Calculated properties

## InAl2P3 (P3m1)
PBE+D3(BJ) results
calculated Eg: 1.3 eV

## NiAs-type CrTe (10-10) surface (P63/mmc), 14.3 Å thick layer
DFT-PBE results
calculated Eg: 0.0 eV
observed: bulk CrTe (B8_1 (NiAs type), P63/mmc): band gap = 0 eV (metallic, no gap)

## CoFeCr2O6 (R3)
DFT-r2SCAN results
calculated Eg: 0.8 eV

## AlGaInN3 (100) surface (P21), 9.8 Å thick layer
PBE0@PBE results
calculated Eg: 3.2 eV

## Ca2SbBr (P-6m2), (11-20) surface, 5.3 Å film
HSE06@PBE results
calculated Eg: 2.1 eV

## SbI3F8 (P-1)
PBE0 results
calculated Eg: 3.5 eV

## ordered In0.25Ga0.75As0.75Sb0.25 (010) surface (Cm), 10.4 Å thick layer
HSE06+D3(BJ)-ATM results
calculated Eg: 1.2 eV

## alpha-cristobalite GeO2 (001) surface, 9.0 Å thick layer
PBE0@PBE results
calculated Eg: 4.8 eV
observed: bulk GeO2 (rutile, P42/mnm): band gap = 4.68 eV

## zinc-blende Sn0.5Si0.5
GW (G0W0@PBEsol) results
calculated Eg: 0.8 eV

## WSSe (R3m), sheet, 1 layer
DFT (LDA) results
calculated Eg: 1.8 eV
observed: WSSe (R3m): optical gap = 1.77 eV (film, 1 layer, 295 K, micro-photoluminescence peak)

## PtSnZr2S8 (C2/m)
LDA (VWN) results
calculated Eg: 0.5 eV

## wurtzite ZnO (10-10) surface (P63mc), 14.2 Å thick layer
r2SCANh+D4 results
calculated Eg: 2.0 eV
observed: bulk ZnO (P63mc): band gap = 3.2 eV (300 K)

## NiTiSi2 (100) surface (Pmn21), 5.7 Å thick layer
vdW-DF2 results
calculated Eg: 0.0 eV

## ZnMg2O3 (001) surface (Immm), 18.2 Å thick layer
DFT-HSE06 results
calculated Eg: 2.9 eV

## ferroelectric NbLiO3 (R3c)
HSE06@PBE results
calculated Eg: 5.4 eV
observed: optical gap = 3.85 eV (single crystal, congruent composition, absorption edge at 322 nm)

## CdCl2-type CoCl2 (R-3m), ultrathin sheet, 3-layer slab
HSE03 results
calculated Eg: 3.9 eV
observed: CoCl2 (R-3m): band gap = 3.9 eV (film, 1 layer, scanning tunnelling spectroscopy at low temperature)